{"formula": "LaCu2Sn2(100) surface", "sg": "P4/nmm", "case": "4.5 Å slab", "xc": "r²SCAN", "remark": "doubtful", "density of states within about 0.2 eV of the Fermi energy [states/eV per atom]": 0.282}
{"formula": "rock-salt YSe", "sg": "Fm-3m", "case": "substitutional phosphorus on the selenium site, 12.5% P doping", "xc": "r²SCAN", "cell length a [angstrom]": 5.757, "average of the 6 shortest interatomic distances from the doping site [angstrom]": 2.719, "change in average atomic volume [%]": -0.107}
{"formula": "Ge6Si", "sg": "C2/m", "xc": "PW91", "calculated electronic gap between occupied and empty levels [eV]": 0.000}
{"formula": "γ-TiCu(001) surface", "case": "5.9 Å slab", "xc": "GGA-PBE", "surface energy γ [J m-2]": 2.68}
{"formula": "Cd2Sn2GeO8", "sg": "P-1", "case": "substitutional antimony on the tin site, 1-in-4 replacement", "xc": "GGA-PBEsol", "remark": "doubtful: it relaxed to a cell whose proportions differ from the given one's by over 8%", "substitutional energy [eV]": 1.14}
{"formula": "Janus PtSSe", "case": "two-dimensional (2D) nanosheet, 2-layer slab", "xc": "DFT-LDA", "energy of cleavage [J m-2]": 0.42}
{"formula": "MgZnHF3(110) surface", "sg": "Cmcm", "case": "9.0 Å slab", "xc": "PET-MAD-S 1.6 (machine-learned potential)", "surface energy γ [J m-2]": 0.71}
{"formula": "ZrTiPt2Si2", "sg": "Pmn21", "case": "substitutional tin on the silicon site (next to 4 Pt, 3 Ti and 2 Zr), 1-in-8 replacement", "xc": "r²SCAN", "substitutional energy [eV]": 1.75}
{"formula": "CoNi2Al2(010) surface", "sg": "Imm2", "case": "7.0 Å slab", "xc": "SevenNet-0 (machine-learned potential)", "surface energy γ [J m-2]": 1.98}
{"formula": "LaScTa2O8", "sg": "P1", "case": "substitutional phosphorus on the oxygen site (site 3 of 8), 1-in-16 replacement", "xc": "DFT-LDA", "net spin magnetization integrated over the cell [μB]": 1, "largest on-site spin moment [μB]": 0.329}
{"formula": "ordered Ge0.75Si0.25", "sg": "Imm2", "xc": "GGA-PBE", "calculated electronic band gap [eV]": 0.15}
{"formula": "YScAlN3(11-20) surface", "sg": "P3m1", "case": "4.7 Å slab", "xc": "GGA-PBE", "ionisation energy [eV]": 3.37}
{"formula": "keatite (SiO2)", "sg": "P43212", "case": "(001) slab, 9.1 Å slab", "xc": "GGA-PBEsol", "electron affinity [eV]": 4.70, "observed": "SiO2 (amorphous): electron affinity 0.9 eV (300 K, approximate)"}
{"formula": "ordered Hf0.5Zr0.5Si(100) surface", "sg": "Pmn21", "case": "7.5 Å slab", "xc": "GGA-PBE", "remark": "doubtful", "density of states within about 0.2 eV of the Fermi energy [states/eV per atom]": 0.425}
{"formula": "chalcopyrite LiInTe2(110) surface", "case": "4.6 Å slab", "xc": "GGA-PBE", "ionisation energy [eV]": 5.57}
{"formula": "WSTe", "sg": "R3m", "case": "two-dimensional (2D) nanosheet, 1 ML", "xc": "r2SCAN+rVV10", "calculated minimum vertical band gap [eV]": 1.789}
{"formula": "In4Ga2Se5S", "sg": "Cm", "case": "two-dimensional (2D) nanosheet, 2-layer slab", "xc": "PET-MAD-S 1.6+D3(BJ) (machine-learned potential)", "energy of cleavage [J m-2]": 0.30}
{"formula": "FeCo2Ni2", "sg": "C2/m", "case": "(100) surface, 10.6 Å film", "xc": "GGA-PBEsol", "total magnetic moment per atom [μB/atom]": 1.48}
{"formula": "Heusler TiFe2Sn", "sg": "Fm-3m", "xc": "PET-OMat-S (machine-learned potential)", "mean atomic volume [Å^3/atom]": 13.8, "observed": "volume 13.96 Å³/atom (diffraction)"}
{"formula": "wurtzite ZnO(10-10) surface", "sg": "P63mc", "case": "5.6 Å slab", "xc": "GGA-PBEsol", "electron affinity [eV]": 4.60, "observed": "electron affinity 4.6 eV (single crystal, (10-10) face, sputtered and annealed, extrapolated to time zero after annealing, ARUPS)"}
{"formula": "BaCuP", "sg": "P63/mmc", "case": "(11-20) surface, 6.1 Å film", "xc": "GGA-PBE", "electron affinity [eV]": 2.32}
{"formula": "ordered Si0.5Ge0.125Sn0.375", "sg": "P2", "xc": "GGA-PBE", "formation energy from the elements [eV/atom]": 0.14}
{"formula": "ordered AlP0.5As0.5(11-20) surface", "sg": "R3m", "case": "11.8 Å slab", "xc": "rev-vdW-DF2", "ionisation energy [eV]": 5.70}
{"formula": "ScAl", "sg": "R-3m", "case": "substitutional zinc on the aluminum site, +4.5% biaxial strain in the (111) plane, 1/16 doping", "xc": "MACE-MPA-0 (machine-learned potential)", "substitutional energy [eV]": 0.11}